1. Lu2Pb2O7 (space group Fd-3m), at 4 GPa: r²SCAN average volume per atom 13.2 Å³ per atom
2. FeRhPtAu5 (space group Pmm2): PBEsol+DMFT largest persistent d-electron local moment in the paramagnet 2.852 μB, largest instantaneous d-shell magnetic moment 2.967 μB
3. Co3Ag2Cu2 (space group C2/m): MACE-MPA-0 (machine-learned potential) minimum optical phonon frequency ω_min at the Γ point (imaginary modes negative) 72.18 1/cm
4. C6H9N3S2 (space group P21): HSE06+D3(BJ) electron effective mass 2.51 mₑ
5. Ni2SiS4 (space group Fd-3m): GGA-PBEsol D(E) averaged from about 0.4 eV below to about 0.4 eV above E_F 0.686 states/eV per atom
6. ScPt6Ag (space group P4/mmm), +1.6% biaxial strain parallel to (001): r²SCAN out-of-plane strain normal to (001) -1.870 %
7. CoRuNiSi6 (space group P3m1): r²SCAN D(E) averaged from about 0.2 eV below to about 0.2 eV above E_F 0.314 states/eV per atom
8. gamma-molybdenum monocarbide (space group P-6m2), uniaxial [1-100] strain of +2%, laterally clamped: r²SCAN nearest-neighbor distance averaged over all atoms 2.202 angstrom, shortest C nearest-neighbour distance 2.202 angstrom, largest C–ligand distance in the first coordination shell 2.214 angstrom
9. stannite Cu2CdGeSe4 (space group I-42m), -1.5% biaxial strain in the (100) plane: SOGGA E_strained − E_unstrained 2.130 meV atom⁻¹, mean biaxial stress (tension positive) -0.984 GPa
10. PdSn3 (space group Pmmn), +0.5% biaxial strain parallel to (001): r²SCAN E_strained − E_unstrained 0.289 meV atom⁻¹, mean biaxial stress (tension positive) 0.391 GPa
11. MgZn5Se6 (space group R3): MACE-MPA-0 (machine-learned potential) compression modulus 54 GPa
12. RbNaNiO2 (space group C2/m): PBE+U formation enthalpy -1.23 eV/atom
13. TiSHCl (space group R3m): DSH photon energy at which the absorption coefficient reaches 10 μm⁻¹ 2.677 eV, reflectivity at 589 nm 25.81 %, optical constant n at 589 nm 3.065, imaginary refractive index (589 nm) 0.000, optical constant n at 193 nm 1.417, imaginary refractive index (193 nm) 2.059
14. cobalt (space group Fm-3m): rSCAN total magnetic moment per atom 1.82 μB/atom [measured: saturation moment per atom 1.7 μB (fcc, bulk phase value)]
15. WTi8 (space group I4/mmm): vdW-DF3-opt1 D(E) averaged from about 0.2 eV below to about 0.2 eV above E_F 2.025 states/eV per atom
16. CdCoSe2 (space group P-4m2): LDA (remark: not the ground state) maximum spin magnetic moment on a single atom 2.241 μB, isotropic shear modulus μ (Hill approximation) 13.54 GPa, Hill-averaged Young's modulus 34.83 GPa, second-order elastic constant C11 62.97 GPa, second-order elastic constant C12 19.85 GPa, second-order elastic constant C13 18.31 GPa
17. CuSi (space group F-43m): SCAN (remark: doubtful: it includes the strain energy of another functional's geometry) ΔE relative to Immm 630.2 meV atom⁻¹
18. Sr2Ag2PSb (space group P-6m2), at 1.5 GPa: r²SCAN unit-cell edge length a 4.588 angstrom, lattice constant c 8.339 angstrom, density 5.940 g/cm^3, nearest-neighbor distance averaged over all atoms 2.868 angstrom, shortest P nearest-neighbour distance 2.649 angstrom, largest P–ligand distance in the first coordination shell 2.649 angstrom
19. ScInAl2N4 (space group Cmmm), at 6 GPa: DD-r2SCANH computed minimum vertical band gap 4.324 eV
20. Rh2Ga2Ge (space group P-3m1): MACE-MPA-0 (machine-learned potential) average volume per atom 16.1 Å³ per atom
21. C14H4S12 (space group P21): rev-vdW-DF2 (remark: doubtful: it includes the strain energy of another functional's geometry) formation enthalpy 0.26 eV/atom
22. lutetium polonide (space group R-3m): GGA-PBEsol average volume per atom 29.1 Å³ per atom [measured: LuPo (Fm-3m): volume 29.20 Å³/atom (diffraction)]
23. GeSi5 (space group C222): HSE unit-cell edge length a 5.468 angstrom, b lattice parameter 16.41 angstrom, lattice constant c 5.468 angstrom, density 2.884 g/cm^3, nearest-neighbor distance averaged over all atoms 2.361 angstrom, shortest Ge nearest-neighbour distance 2.391 angstrom
24. MgNi2Ga (space group Fm-3m): optB86b-vdW computed bandgap 0.00 eV